DFT results

CrSb2 in Pnnm by GGA-PBEsol (remark: not the ground state) → average DOS within approximately ±0.2 eV of the Fermi level 0.553 states/eV per atom, spin polarization near E_F -92.75 %, maximum site-projected spin moment 2.011 μ_B [observed: ordered moment 1.9 μB (orthorhombic marcasite, for Cr, neutron diffraction)]
VTa2NbC4 in Pmm2, neutral V vacancy, 32-atom cell, from the pure elements by LDA (remark: doubtful: it includes the strain energy of another functional's geometry) → ΔE_f 4.45 eV
TaSiC2 in P3m1, N substituting for C (next to 3 Si and 1 Ta), under +4.5% of biaxial strain in the (0001) plane (on the ordered crystal's own axes), 25% N by WC → average DOS within approximately ±0.4 eV of the Fermi level 0.439 states/eV per atom
Ga3Al2P5 in Cm, neutral Ga interstitial, 30-atom cell, from the pure elements by MS2 (remark: doubtful: it includes the strain energy of another functional's geometry) → ΔE_f 4.05 eV